Computed values

Si6GeSn5 (P3m1)
functional: r²SCAN+rVV10
remark: doubtful: it includes the strain energy of another functional's geometry
energy of formation: 0.15 eV per atom

antiperovskite La3InO (Pm-3m), +2.25% uniaxial strain along [110], other dimensions held
functional: SevenNet-l3i5 (machine-learned potential)
energy relative to the unstrained cell: 3.430 meV/atom
uniaxial stress, positive in tension: 1.760 GPa

L12 Fe3Ga, +2% biaxial strain in the (001) plane, other dimensions held
functional: GGA-PBEsol
remark: without LO-TO splitting
top optical phonon: 281 cm⁻¹

ordered TaMo0.5W2.5 (P-4m2)
functional: GGA-PBEsol
lowest optical phonon at the zone centre (negative if imaginary): 123.3 cm⁻¹
resistivity from phonons at 300 K (in the basal plane): 5.179 μΩ cm
resistivity from phonons at 300 K (along c): 4.977 μΩ cm
electron-phonon coupling constant λ: 0.224
electrons' mean free path at 300 K: 19.77 nm

MgO
functional: QSGW
calculated smallest direct gap: 8.993 eV
experiment: band gap = 7.7 eV (approximate)

Sc2Rh2TeS (P-4m2)
functional: GGA-PBEsol
highest zone-centre vibration of the computed cell: 287.5 cm⁻¹
energy of mixing from ScRhTe and ScRhS in the F-43m structure: 49.75 meV/atom

Si5Ge3Sn2 (R3m), at 1 GPa
functional: PET-OMat-S (machine-learned potential)
volume: 23.9 Å³ per atom

Sc3Pd2Ga3Si (P-62m)
functional: HSE06 hybrid DFT
volume: 17.4 Å³ per atom

delta-AuSn, -1% uniaxial strain along [0001]
functional: GGA-PBEsol
density of states within about 0.2 eV of the Fermi level: 0.327 states/eV per atom
mean Fermi velocity: 11.53 10⁵ m/s
energy relative to the unstrained cell: 1.024 meV/atom
uniaxial stress, positive in tension: -1.517 GPa

L12 VPd3, +2.25% uniaxial strain along [111]
functional: HISS
remark: not the ground state; doubtful
volume: 15.6 Å³ per atom
experiment: unstrained VPd3 (I4/mmm): volume = 14.34 Å³/atom (diffraction)

AlBN2 (P-4m2)
functional: DD-RSH-CAM
calculated band gap: 5.24 eV

KNa4CuO2Se (P4/mmm)
functional: MACE-MPA-0 (machine-learned potential)
energy of formation: -1.17 eV per atom

InGaPAs (Pmn21)
functional: MS1
energy of formation: -0.30 eV per atom

NbVO5 (Pmn21)
functional: r²SCAN+rVV10
remark: doubtful: it includes the strain energy of another functional's geometry
energy of formation: -2.72 eV per atom

Na2PdS2 (Immm)
functional: CAM-B3LYP
calculated smallest direct gap: 5.220 eV

VSi4C5 (P3m1)
functional: HLE17
density of states within about 0.2 eV of the Fermi level: 0.123 states/eV per atom
spin polarisation near the Fermi level: 100 %
largest spin moment on one atom: 1.236 μB